Computed values

When RbLi2InBr5Cl (P1, #1) (at a pressure of 1 GPa) is calculated with hybrid DFT (HSE06), the computed band-gap energy is 4.25 eV.

When indium gallium zinc oxide (R3m, #160) (at a pressure of 8 GPa) is calculated with hybrid DFT (HSE06), the computed band-gap energy is 3.16 eV. When InGaZnO4 (R-3m) at ambient pressure is measured, the band gap is 3.27 eV (powder, optical gap).

When IrAg2CuAl4 (P3m1, #156) is calculated with vdW-DF3-opt2, the computed band-gap energy is 0.00 eV.

We ran DFT (LDA) on CaHgO2 (R-3m, #166) and found that its computed band-gap energy is 2.21 eV.

We ran DFT (r2SCAN) on Mg2Hg2TeSe3 (Cm, #8) and found that its computed band-gap energy is 0.73 eV.

When CH3Cl (Cmc2_1, #36) (at a pressure of 6 GPa) is calculated with revM11, the computed band-gap energy is 12.82 eV.

We ran WC on TiVAl2 (P4/mmm, #123) and found that its computed band-gap energy is 0.00 eV.

We ran hybrid DFT (HSE06) on NbPt2Cu (Pmmm, #47) and found that its computed band-gap energy is 0.00 eV.